At the r2SCAN level, a Sb-for-Te substitution (SbTe) in tetragonal Al2 Ca1 Te4 (I422, No. 97) (sublattice concentration 1/16) shows a lattice constant a of 8.180 Å, a lattice constant c of 6.709 Å, a mean distance from the doped site to its 2 nearest neighbours of 2.674 Å and a change in volume per atom of -0.197 %.

According to r2SCAN+D3(BJ), orthorhombic Nb1 S1 Se3 W1 (Pmn21, No. 31) has a lattice constant a of 3.356 Å, a lattice constant b of 5.804 Å and a lattice constant c of 12.74 Å.

At the r2SCAN level, rhombohedral Bi3 Sb1 Te4 Y8 (R-3m, No. 166) shows a lattice constant a of 8.829 Å and a lattice constant c of 21.55 Å.

At the r2SCAN level, cubic Rh3 Ti5 (Im-3m, No. 229) shows a lattice constant a of 6.206 Å.

According to r2SCAN+rVV10, an I-for-Te substitution (ITe) (site 2 of 2) in trigonal S2 Se1 Te1 W2 (P3m1, No. 156) (sublattice concentration 1/6) has a lattice constant a of 3.285 Å, a lattice constant c of 26.18 Å, a mean distance from the doped site to its 3 nearest neighbours of 2.738 Å and a change in volume per atom of -0.271 %.

According to r2SCAN, triclinic Al1 Ga3 La3 (P-1, No. 2) has a lattice constant a of 4.645 Å, a lattice constant b of 6.070 Å and a lattice constant c of 14.00 Å.

At the r2SCAN level, Pd substituting for Rh in V4Rh4Co (I4/mmm) (1 in 12) shows a lattice constant a of 8.045 Å, a lattice constant c of 3.651 Å, a mean distance from the doped site to its 12 nearest neighbours of 2.647 Å and a change in volume per atom of 0.243 %.

According to r2SCAN, an O-for-P substitution (OP) (site 4 of 4) in orthorhombic As3 Nb8 P5 (Amm2, No. 38) (sublattice concentration 1/10) has a lattice constant a of 3.344 Å, a lattice constant b of 6.757 Å, a lattice constant c of 23.09 Å, a mean distance from the doped site to its 6 nearest neighbours of 2.461 Å and a change in volume per atom of -1.691 %.

At the HSE06 level, Zn6S5Se (Cm) shows a lattice constant a of 6.700 Å, a lattice constant b of 3.868 Å and a lattice constant c of 19.09 Å.

At the r2SCAN level, a Se-for-Ir substitution (SeIr) in pyrite-type IrO2 (Se doping level: 6.25%) shows a lattice constant a of 4.889 Å, a mean distance from the doped site to its 6 nearest neighbours of 2.042 Å and a change in volume per atom of 0.541 %.

At the PBEsol level, tetragonal Co2 Fe1 Mn1 (I-4m2, No. 119) (remark: doubtful) shows a lattice constant a of 3.465 Å and a lattice constant c of 6.977 Å.

According to HSE06, a Se-for-Cl substitution (SeCl) in monoclinic Cl2 Cs2 F4 Hf1 (C2/m, No. 12) (sublattice concentration 1/8) has a lattice constant a of 13.56 Å, a lattice constant b of 6.557 Å, a lattice constant c of 5.532 Å, a mean distance from the doped site to its nearest neighbour of 2.733 Å and a change in volume per atom of 2.233 %.

According to r2SCAN, triclinic H2 Na2 Ni3 O10 P2 (P-1, No. 2) has a lattice constant a of 4.938 Å, a lattice constant b of 5.647 Å and a lattice constant c of 7.648 Å.

According to r2SCAN, a Hg-for-Al substitution (HgAl) in triclinic Al2 As4 Ba2 Ca1 (P-1, No. 2) (sublattice concentration 1/8) has a lattice constant a of 4.206 Å, a lattice constant b of 7.701 Å, a lattice constant c of 8.297 Å, a mean distance from the doped site to its 4 nearest neighbours of 2.753 Å and a change in volume per atom of 0.301 %.

According to PBEsol, a thin (100)-oriented layer of Hf2 Sc1 Zn9 (around 8 Å in thickness, indices relative to the ordered structure's axes) has a lattice constant a of 5.133 Å, a lattice constant b of 8.687 Å, a mean distance to the nearest neighbour of 2.561 Å and a height between the outermost atoms of 6.836 Å.

At the r2SCAN level, a Sn-for-As substitution (SnAs) in hexagonal As1 Au1 N2 Ti4 (P-6m2, No. 187) (sublattice concentration 1/4) shows a lattice constant a of 3.093 Å, a lattice constant c of 12.81 Å, a mean distance from the doped site to its 6 nearest neighbours of 2.715 Å and a change in volume per atom of 1.331 %.

At the r2SCAN level, an I-for-S substitution (IS) (next to 2 Mo and 1 Ta) in a sheet of Mo1 S2 Se2 Ta1 (sublattice concentration 1/12) shows a lattice constant a of 3.356 Å, a lattice constant b of 5.811 Å, a height between the outermost atoms of 3.723 Å, a mean distance from the doped site to its 3 nearest neighbours of 2.827 Å and a change in area per atom of 0.684 %.

At the r2SCAN+D3(BJ) level, orthorhombic Sc1 Se5 (Cmcm, No. 63) shows a lattice constant a of 3.529 Å, a lattice constant b of 14.29 Å and a lattice constant c of 12.19 Å.

According to r2SCAN, orthorhombic La1 P1 Te1 (Pnma, No. 62) has a lattice constant a of 7.923 Å, a lattice constant b of 4.080 Å, a lattice constant c of 10.29 Å, a density of 5.942 g/cm³, a mean distance to the nearest neighbour of 2.896 Å and a shortest distance between two atoms of 2.473 Å.

At the r2SCAN level, Hf2Ir5Pt (Pbam) shows a lattice constant a of 5.576 Å, a lattice constant b of 11.16 Å and a lattice constant c of 3.960 Å.

At the HSE06 level, a Lu-for-Y substitution (Lu_Y) in wakefieldite (YVO4) (sublattice concentration 1/6) shows a lattice constant a of 7.109 Å, a lattice constant c of 6.253 Å, a mean distance from the doped site to its 8 nearest neighbours of 2.349 Å and a change in volume per atom of -0.541 %.

At the r2SCAN+D3(BJ) level, a Cl-for-Se substitution (ClSe) (site 1 of 3) in trigonal Nb1 S3 Se3 Sn2 (P3m1, No. 156) (sublattice concentration 1/12) shows a lattice constant a of 3.651 Å, a lattice constant c of 18.22 Å, a mean distance from the doped site to its 3 nearest neighbours of 2.759 Å and a change in volume per atom of 1.028 %.

According to r2SCAN, a Pb-for-Sn substitution (PbSn) (site 3 of 4) in monoclinic Au1 Ni1 Sn6 (C2/m, No. 12) (sublattice concentration 1/24) has a lattice constant a of 13.35 Å, a lattice constant b of 9.306 Å, a lattice constant c of 9.388 Å, a mean distance from the doped site to its 4 nearest neighbours of 2.920 Å and a change in volume per atom of 0.510 %.

At the HSE06 level, a Nb-for-Ta substitution (NbTa) in monoclinic Ba2 La1 O6 Ta1 (C2/m, No. 12) (sublattice concentration 1/4) shows a lattice constant a of 10.51 Å, a lattice constant b of 6.086 Å, a lattice constant c of 6.147 Å, a mean distance from the doped site to its 6 nearest neighbours of 1.996 Å and a change in volume per atom of -0.075 %.

According to PBEsol, cubic Cu4 Ga1 Gd1 (F-43m, No. 216) has a lattice constant a of 7.035 Å, a density of 9.181 g/cm³, a mean distance to the nearest neighbour of 2.619 Å and a mean distance from Gd to its 16 nearest neighbours of 2.950 Å.

At the PBEsol level, a Ga-for-Sn substitution (GaSn) (site 2 of 3) in orthorhombic La2 Mg1 Sn8 (Cmmm, No. 65) (sublattice concentration 1/24) shows a lattice constant a of 6.638 Å, a lattice constant b of 6.656 Å, a lattice constant c of 13.20 Å, a mean distance from the doped site to its 12 nearest neighbours of 3.305 Å and a change in volume per atom of -0.775 %.

According to r2SCAN, C15 HfCo2 has a lattice constant a of 6.879 Å. When HfCo2 (Fd-3m) is measured, a = 6.898 Å (diffraction).

According to r2SCAN, a Hg-for-Ga substitution (HgGa) (10-fold site) in monoclinic Ga4 Pd1 Sc1 (P21/m, No. 11) (sublattice concentration 1/16) has a lattice constant a of 4.142 Å, a lattice constant b of 6.654 Å, a lattice constant c of 7.793 Å, a mean distance from the doped site to its 10 nearest neighbours of 2.943 Å and a change in volume per atom of 1.400 %.

At the PBEsol level, an In-for-Zr substitution (InZr) (6-fold site) in orthorhombic Ge2 N8 Si1 Zr3 (Imm2, No. 44) (sublattice concentration 1/6) shows a lattice constant a of 5.918 Å, a lattice constant b of 6.166 Å, a lattice constant c of 9.147 Å, a mean distance from the doped site to its 6 nearest neighbours of 2.245 Å and a change in volume per atom of 0.701 %.

At the r2SCAN level, a Lu-for-Ti substitution (LuTi) in B2 TiCo (Pm-3m, No. 221) (sublattice concentration 1/16) shows a lattice constant a of 3.007 Å, a mean distance from the doped site to its 8 nearest neighbours of 2.700 Å and a change in volume per atom of 1.959 %.

According to r2SCAN, orthorhombic Mg1 Sc3 Zn1 (Cmcm, No. 63) has a lattice constant a of 4.739 Å, a lattice constant b of 19.20 Å, a lattice constant c of 4.732 Å, a density of 3.465 g/cm³, a mean distance to the nearest neighbour of 2.963 Å and a shortest distance between two atoms of 2.931 Å.

At the r2SCAN level, a two-dimensional (2D) nanosheet of Ge1 Sn1 Te3 shows a lattice constant a of 7.183 Å and a height between the outermost atoms of 3.982 Å.